Compound; Space group; System; lab value; Theory; Calculated E_g (direct) [eV]
(100)-oriented GeSiO4 surface; P2_1; 4.4 Å thick film; -; PBE; 4.261
BiSbSeTe2; R3m; isolated sheet, layer number N = 1; -; PBE+D3; 1.130
TiAsCl; P3m1; isolated sheet, layer number N = 1; -; rev-vdW-DF2; 0.887
MoSeTe; P6_3mc; isolated sheet, layer number N = 1; -; rev-vdW-DF2; 1.329
(10-10)-oriented Cd3Se2Te surface; P6_3mc; 11.4 Å thick film; -; r²SCAN; 1.278
(11-20)-oriented InGaZnO4 surface; R3m; 5.0 Å thick film; bulk InGaZnO4 (R-3m): band gap = 3.27 eV (powder, optical gap); PBEsol; 1.245
CdHgZn2S4; P3m1; (11-20) surface, 5.9 Å film; -; HSE06@PBE; 3.023
CuPt-ordered Ga2PAs; R3m; -; GaP0.5As0.5 (alloy, F-43m): smallest direct gap = 2.04 eV (polycrystal, 1e+17 carriers per cm³, 300 K, electroreflectance); HSE06@PBE; 1.490
(010)-oriented InScN2 surface; Cm; 3.5 Å thick film; -; PBEsol; 1.466
(11-20)-oriented GeSi3 surface; P3m1; slab thickness 7.7 Å, H-passivated; -; LDA; 1.946
HfSnS4; -; (110) slab, slab thickness ca. 8 Å, Miller indices {100} referred to the underlying cubic lattice; -; PBEsol; 0.904
(110)-oriented rocksalt PbSe surface; -; 8.8 Å thick film; bulk PbSe (rocksalt, Fm-3m): smallest direct gap = 0.29 eV (300 K); HSE06; 1.791